Simulation summary

* Ba₂USe₂S₂ (I4/mmm, #139): r2SCAN+rVV10 magnetic moment per atom 0.3 Bohr magnetons per atom
* Ba3Sr5Cu5Co3O24 (P1): r2SCAN+U magnetic moment per atom 0.0 Bohr magnetons per atom
* ytterbium oxychloride (R3̄m, #166): r2SCAN+rVV10 magnetic moment per atom 0.3 Bohr magnetons per atom [observed: saturation moment per atom = 0.5333 μB (layered trigonal R-3m, single crystal, in a saturating field, along c, 1.8 K, vibrating sample magnetometry)]
* Sr₂InPuO₆ (P2₁/c, #14): r²SCAN magnetic moment per atom 0.3 Bohr magnetons per atom
* V₃Pd₁₃ (Amm2, #38): r²SCAN magnetic moment per atom 0.0 Bohr magnetons per atom
* CoPd₂Pt (P4mm, #99): r²SCAN magnetic moment per atom 0.8 Bohr magnetons per atom
* Na3Ni2PdO6 (C2/m): r2SCAN+U magnetic moment per atom 0.0 Bohr magnetons per atom
* Na₃UTi₂S₆ (C2/m, #12): r²SCAN magnetic moment per atom 0.0 Bohr magnetons per atom
* CoSc₂TiO₆ (R3, #146): r2SCAN+U magnetic moment per atom 0.0 Bohr magnetons per atom
* Ta₆W₅Mn (Immm, #71): r²SCAN magnetic moment per atom 0.0 Bohr magnetons per atom
* Sr₂GdSbO₆ (P2₁/c, #14): r²SCAN magnetic moment per atom 0.0 Bohr magnetons per atom
* Sr4GaBi (C2/c): r²SCAN magnetic moment per atom 0.2 Bohr magnetons per atom